DFT results

1. GaAcO$_{3}$ (space group R-3c): DFT (r2SCAN) hole mass in the heaviest direction 1.84 mₑ, holes' distance to the next band at their edge 0.69 eV, electrons' least distance to the next band, among the states near their edge 1.02 eV, holes' least distance to the next band, among the states near their edge 0.11 eV
2. spinel Y$_{2}$CdS$_{4}$ (space group Fd-3m), temperature: 300: DFT (r2SCAN) lattice thermal conductivity along c at 300 K by the Boltzmann equation in r2SCAN 6.03 W/(m K)
3. YZr2As3 (space group P-3m1): linear response in PBEsol electron-phonon coupling λ 0.42
4. Rb$_{2}$Ti$_{6}$O$_{13}$ (space group C2/m): DFT (r2SCAN) volume 15 Å³/atom
5. La$_{3}$Al (space group Pm-3m): anisotropic Eliashberg theory in PBEsol superconducting temperature by anisotropic Eliashberg theory 10.5 K [experiment: superconducting temperature = 6.06 K (roughly, by heat capacity, on a single crystal)]
6. LaPt$_{3}$Si (space group P4mm): DFT (r2SCAN) volume 19 Å³/atom
7. SrBe$_{2}$Br$_{6}$ (space group C2/m): DFT (r2SCAN) static dielectric constant 7
8. TlSbSeS (space group F-43m): DFT (PBE) magnetic moment 0.0 μB/atom
9. UV2O8 (space group Pnma): r2SCAN+rVV10 density 4.82 g/cm³, energy above competing phases -10 meV/atom, cohesive energy 6.29 eV/atom [experiment: density = 4.43 g/cm³ (orthorhombic, experimental density)]
10. Pb3HfSiS7 (space group P-3): r2SCAN+rVV10 volume 27 Å³/atom
11. Y$_{2}$Os (space group I4/mmm): phonons alone in PBEsol, at 300 K mean free path of electrons at 300 K 19.7 nm
12. double perovskite Ba$_{2}$YSbO$_{6}$: HSE06, on the structure from r2SCAN+rVV10 electronic permittivity in HSE06 3.80